Formula; Space group; System; Theory; Result; expt.
NiFeLi2O4; I-4m2, #119; -; DFT-LDA; "cell length a 3.923 Å; c 8.024 Å"; -
Ti2Hf2C3N; R-3m, #166; -; DFT (PBEsol); "cell length a 3.148 Å; c 30.50 Å"; -
GeSi5N8; R-3m, #166; In_Ge center, 1 out of 4; DFT (PBE); "cell length a 5.588 Å; c 13.78 Å; average bond length at the dopant site (6 nearest neighbors) 2.124 Å; relative variation of the volume per atom 1.623 %"; -
Pb2SnCGe2; P3m1, #156; P_Ge center (next to 4 Pb), 12.5% P-doped; DFT (PBE); "cell length a 4.241 Å; c 10.56 Å; average bond length at the dopant site (4 nearest neighbors) 2.716 Å; relative variation of the volume per atom -0.428 %"; -
CaI2; Pnnm, #58; -; r2SCAN meta-GGA; "cell length a 7.146 Å; b 7.600 Å; c 4.628 Å; density 3.883 g/cm³; average nearest-neighbor distance 3.134 Å; closest atom–atom distance 3.134 Å"; CaI2 (hexagonal, P-3m1): density 4 g/cm³
ZnCaO2; P3m1, #156; -; DFT (PBEsol); "cell length a 3.493 Å; c 16.33 Å"; -
Mg6CuSb; Amm2; Cd substituting for Mg (next to 2 Cu and 10 Mg), 4.17% Cd; r2SCAN meta-GGA; "cell length a 4.924 Å; b 6.171 Å; c 11.11 Å; average bond length at the dopant site (12 nearest neighbors) 3.100 Å; relative variation of the volume per atom -0.780 %"; -
beta-TaNO; P21/c; -; r2SCAN meta-GGA; "cell length a 4.979 Å; b 5.043 Å; c 5.196 Å; density 10.89 g/cm³; average nearest-neighbor distance 2.026 Å; interaxial angle β in the conventional cell 99.58 degrees"; a = 4.967, b = 5.035, c = 5.183 Å (baddeleyite (monoclinic), 300 K, powder XRD, on the paper's own axes)
NiRu; C2/m, #12; -; DFT-LDA; "cell length a 8.488 Å; b 2.574 Å; c 4.350 Å; density 11.36 g/cm³; average nearest-neighbor distance 2.501 Å; interaxial angle β in the conventional cell 100.5 degrees"; -
PdTa2Se6; C2/m, #12; -; PBE+D3(BJ); "cell length a 12.29 Å; b 3.356 Å; c 10.34 Å; density 8.138 g/cm³; average nearest-neighbor distance 2.532 Å; interaxial angle β in the conventional cell 115.7 degrees"; a = 12.418, b = 3.369, c = 10.395 Å (layered monoclinic, single crystal, 100 K, synchrotron single-crystal XRD, on the paper's own axes)
CdMgS2; R-3m, #166; -; r2SCAN meta-GGA; "cell length a 3.772 Å; c 18.50 Å; density 4.390 g/cm³; average nearest-neighbor distance 2.645 Å; closest atom–atom distance 2.621 Å"; -
ilmenite-type NbLiO3; -; Ge_Nb center, 1 out of 8; DFT (PBEsol); "cell length a 5.167 Å; c 14.13 Å; average bond length at the dopant site (6 nearest neighbors) 1.918 Å; relative variation of the volume per atom -1.157 %"; -